* SiPN3 (Pmn21): r2SCAN+rVV10 density 3.04 g/cm³, energy above competing phases 57 meV/atom, cohesive energy 5.37 eV/atom
* KSn3As3 (Pnma): r2SCAN+rVV10 density 5.08 g/cm³, energy above competing phases -30 meV/atom, cohesive energy 3.25 eV/atom
* MnMoAs2 (P21/m): DFT (r2SCAN) energy of formation -0.4 eV per atom
* La2Co2O3Te2 (I4/mmm): DFT (r2SCAN) energy of formation -2.0 eV per atom
* KGe2V3O9 (P63/mmc): r2SCAN+U volume 14 Å³ per atom
* Th2C (Fd-3m), (100)-oriented surface: DFT (r2SCAN) work function 2.9 eV
* Ga2FeO4 (Imma): r2SCAN+U shear modulus 78 GPa, Young's modulus 207 GPa
* Ti5S4 (I4/m): DFT (r2SCAN) density 4.12 g/cm³, energy above competing phases 84 meV/atom, cohesive energy 5.34 eV/atom, states at Fermi level 0.82 per eV per atom
* Pd3SrO4 (Pm-3n): r2SCAN+rVV10 volume 12 Å³ per atom [experimental value: volume = 12.36 Å³/atom (diffraction)]
* Ga2ZnO4 spinel: hybrid DFT (HSE06) calculated band gap 4.4 eV
* perovskite RuYO3, (110)-oriented surface: DFT (r2SCAN) surface energy 1.6 J/m²
* SrBaSiSe4 (P21/m): r2SCAN+rVV10 bulk modulus 32 GPa
* Bi3Te2Se (P-3m1): rev-vdW-DF2 energy of formation -0.2 eV per atom
* Sn2MgO5 (C2/c): DFT (r2SCAN) shear modulus 75 GPa, Young's modulus 193 GPa
* Sc4PdZn3 (Im-3m), (211) surface: DFT (r2SCAN) surface energy 1.5 J/m²
* AlZn2AgSe4 (I-42m): DFT (r2SCAN) bulk modulus 63 GPa
* RuCoO4 (Cmmm): DFT (r2SCAN) volume 9 Å³ per atom
* V3LiO6 (R3): DFT (r2SCAN) largest atomic moment 1.23 μB, magnetisation 0.49 T, lead of parallel spins over the best other order 36 meV per magnetic atom
* Ba2GeAs2 (P21/c): DFT (r2SCAN) density 5.19 g/cm³, energy above competing phases -16 meV/atom, cohesive energy 3.84 eV/atom
* Mn4ZrCaSi4 (P4/mmm): DFT (r2SCAN) shear modulus 83 GPa, Young's modulus 205 GPa
* GaAs: DD-r2SCANH with spin-orbit coupling calculated band gap 1.4 eV [experimental value: band gap = 1.42 eV (zincblende, 297 K, earlier measurement quoted from literature)]
* MoV3O6 (R3): DFT (r2SCAN) shear modulus 88 GPa, Young's modulus 232 GPa
* CrLaTeO6 (P-31c): hybrid DFT (HSE06) calculated least direct gap 4.73 eV, density 5.74 g/cm³, energy above competing phases -41 meV/atom
* YNiIn2 (Cmcm): DFT (r2SCAN) bulk modulus 89 GPa
* Pd2Ti3 (I4/mmm), (103)-oriented surface: DFT (r2SCAN) surface energy 2.0 J/m²
* AlIn3N4 (I-42m): hybrid DFT (HSE06) calculated least direct gap 1.48 eV
* monoclinic Ga2S3 (Cc): hybrid DFT (HSE06) net moment 0.0 μB per atom
* BaTa2O6 (Pbam), start: r²SCAN: GW (G0W0@r2SCAN) calculated band gap 4.9 eV [experimental value: BaTa2O6 (orthorhombic): band gap = 4.1 eV]
* TaAsTe (Immm): the RPA on the bulk modulus (on r2SCAN's orbitals) bulk modulus by the RPA 105.4 GPa
* Ag2PS3 (P212121): hybrid DFT (HSE06) calculated band gap 2.7 eV
* Li2CN2 (I4/mmm), (101)-oriented surface: DFT (r2SCAN) surface energy 0.4 J/m²
* Ca2CdAs2 (Cm): r2SCAN+rVV10 volume 25 Å³ per atom [experimental value: volume = 25.00 Å³/atom (296 K, diffraction)]